With PBEsol, we obtain for Rb on the Ba site (site 1 of 2) in monoclinic Ba2ZnO3 (space group #15) (substitution level 1/8) a calculated widest gap in the density of states around E_F of 2.977 eV and a calculated energy gap between occupied and unoccupied states of 0.000 eV. With r2SCAN, we obtain for the orthorhombic RuIrCo3(010) surface (space group #44) (thickness t = 7.1 Å) a near-Fermi-level density of states (DOS, window half-width ≈ 0.2 eV) of 1.093 states/eV per atom, a spin polarization near the Fermi level of -18.80 % and a largest atomic spin magnetic moment of 2.019 μB. Calculations on Fe4CoGa (space group P4/mmm) with r2SCAN yield a V/N of 11.9 A^3/atom. Calculations on trigonal Sc6SnPbS (space group #156) with LDA (VWN) (remark: doubtful: it includes the strain energy of another functional's geometry) yield an energy relative to the composition-weighted average of Sc6Sn2S and Sc6Pb2S in their P-3m1 forms of 0.446 meV/atom. With PBEsol, we obtain for the neutral Li interstitial in orthorhombic NiTeO4 (space group #74) (relative to the pure elements, supercell of 24 atoms) (remark: not the ground state) an energy of formation of -3.03 eV. With HSE06+D3(BJ), we obtain for a neutral vacant S site (site 4 of 7) in monoclinic W3VS7Se (space group #6) (relative to the pure elements, supercell of 24 atoms) (remark: doubtful: it includes the strain energy of another functional's geometry) an energy of formation of 4.05 eV. With HSE06, we obtain for the hexagonal LaPdIn(10-10) surface (space group #189) (thickness t = 19.7 Å) a calculated band gap E_g of 0.00 eV. With optB88-vdW, we obtain for a free-standing 2D crystal of monoclinic HfTaS2Se2 (space group #8) (1-layer) a near-Fermi-level density of states (DOS, window half-width ≈ 0.2 eV) of 0.384 states/eV per atom. Calculations on Ni on the Mn site (next to 4 Co and 4 Mn) in cubic Mn2CoSn (space group #216) (substitution level 1/16) with PBEsol (remark: doubtful: the cells may be in different spin or electronic states, so their differences needn't come from the stated change) yield a near-Fermi-level density of states (DOS, window half-width ≈ 0.4 eV) of 0.964 states/eV per atom, a spin polarization near the Fermi level of 22.11 %, a net spin magnetisation per cell of 23.5 μB and a largest atomic spin magnetic moment of 3.008 μB. With r2SCAN, we obtain for hexagonal La3IrNi2Zn3 (space group #189) a ΔH_f of -0.43 eV atom⁻¹. With HSEsol, we obtain for the orthorhombic Au2InSn(100) surface (space group #59) (thickness t = 6.4 Å) (remark: doubtful) a near-Fermi-level density of states (DOS, window half-width ≈ 0.2 eV) of 0.398 states/eV per atom. Calculations on rhombohedral ordered Ga0.25Al0.75P0.75Sb0.25 (space group #160) with HSE06 yield a lattice constant a of 7.984 Å and a c of 9.767 Å. With r2SCAN, we obtain for a neutral vacant As site (next to 5 Sc and 1 Ti) in tetragonal Sc4TiAs5 (space group #87) (simulation box of 40 atoms) a mean outward displacement of first-shell atoms from the defect site of 0.084 Å and a max. displacement of host atoms of 0.180 Å. As measured, CsVCl3 (P63/mmc) has a volume of 27.28 Å³/atom (diffraction). Calculations on hexagonal perovskite cesium vanadium trichloride with PET-OMat-S+D3(BJ) (machine-learned potential) (remark: not the ground state) yield a V/N of 27.5 A^3/atom. Calculations on trigonal Sr2CaO3 (space group #164) with optB86b-vdW yield a conduction-band effective mass of 0.53 m₀. Calculations on Mo3Co5 (space group Cmmm) with optB88-vdW (remark: doubtful: it includes the strain energy of another functional's geometry) yield a ΔH_f of 0.02 eV atom⁻¹. Calculations on a sheet of Mn2GeI6 (space group P-31m) (2 layers) with rVV10 (remark: not the ground state) yield an electron affinity (EA) of 4.23 eV. Calculations on monoclinic ordered Na1.5Li0.5MnBr2Cl2 (space group #6) with r2SCAN yield a net magnetization of 0.71 μB per atom. When SrPdGe3 (BaNiSn3 type, I4mm) is measured, the band gap is 0 eV (a metal, no gap). Calculations on orthorhombic SrPdGe3 (space group #42) with PBEsol yield a calculated band gap E_g of 0.00 eV. With r2SCAN, we obtain for the tetragonal ZrPbO4(110) surface (space group #88) (thickness t = 5.5 Å) an IP of 6.11 eV. With r2SCAN, we obtain for triclinic ordered Mg0.25Cd0.375Hg0.375Se0.25Te0.75 (space group #1) a conduction-band effective mass of 0.07 m₀. Calculations on a neutral vacant Cl site in orthorhombic Rb2AgBr3Cl (space group #38) (simulation box of 28 atoms) with rev-vdW-DF2 yield a near-Fermi-level density of states (DOS, window half-width ≈ 0.4 eV) of 0.325 states/eV per atom. Calculations on orthorhombic In2AlGaNAs3 (space group #39) with vdW-DF yield a near-Fermi-level density of states (DOS, window half-width ≈ 0.4 eV) of 0.057 states/eV per atom. With r2SCAN, we obtain for the tetragonal CsCo2P2(100) surface (space group #139) (thickness t = 3.6 Å) a surface energy σ of 1.11 J m-2.